Simulation summary

C28H14O6 (P21/c), at 4 GPa
functional: r2SCAN+D3(BJ)
calculated band gap: 0.51 eV

In2NiIr2CrTi2 (P-4m2, tetragonal)
functional: PET-OMat-S (machine-learned potential)
volume: 15.6 Å³ per atom

Zr3PtNiAgAl3 (P-6)
functional: HSE06
volume: 17.4 Å³ per atom

scheelite-type LuVO4 (I41/a)
functional: r²SCAN
remark: doubtful: two programs disagree under PBEsol
extinction coefficient at 193 nm: 1.270

AlGa6AsSb6 (Imm2, orthorhombic)
functional: HISS
volume: 27.5 Å³ per atom

PbGeAs2O8 (C2/m, monoclinic)
functional: SevenNet-l3i5 (machine-learned potential)
volume: 14.0 Å³ per atom

RbPbBi (P63mc)
functional: PET-MAD-S 1.6+D3(BJ) (machine-learned potential)
formation energy: -0.38 eV per atom

AlCo5 (P-62m, hexagonal), pressurized to 2 GPa
functional: r²SCAN
magnetic moment: 1.39 μB per atom

Cs2SiH6 (Fm-3m, cubic)
functional: LDA
lowest optical phonon at the zone centre (negative if imaginary): 77.00 cm⁻¹
mean electronic relative permittivity: 3.553
long-wavelength refractive index (mean over directions): 1.885
birefringence (extraordinary less ordinary index): 0.000

Al2GaN3 (Amm2, orthorhombic)
functional: HSE06
calculated band gap: 3.72 eV
measured: Al2GaN3 (alloy, P63mc): band gap 4.87 eV (film, optical transmittance and reflectance)

lead sulphide (Cmcm, orthorhombic), pressurized to 4 GPa
functional: RS-DDH
remark: doubtful
extinction coefficient at 589 nm: 0.639

OsMg6S6O2 (I4/mmm, tetragonal)
functional: r2SCAN+rVV10
largest spin moment on one atom: 1.522 μB

AlB2-type plutonium diboride (P6/mmm, hexagonal), under uniaxial strain of +2% in the [0001] direction
functional: PBEsol+SOC
remark: not the ground state
magnetic moment: 1.03 μB per atom

rutile NiF2 (P42/mnm)
functional: HSE06
remark: not the ground state
magnetic moment: 0.67 μB per atom

OsRb4O4 (C2/m, monoclinic)
functional: TPSS
magnetic moment: 0.22 μB per atom

Al2GeSe (I-42d, tetragonal), pressurized to 4 GPa
functional: r²SCAN
volume: 22.4 Å³ per atom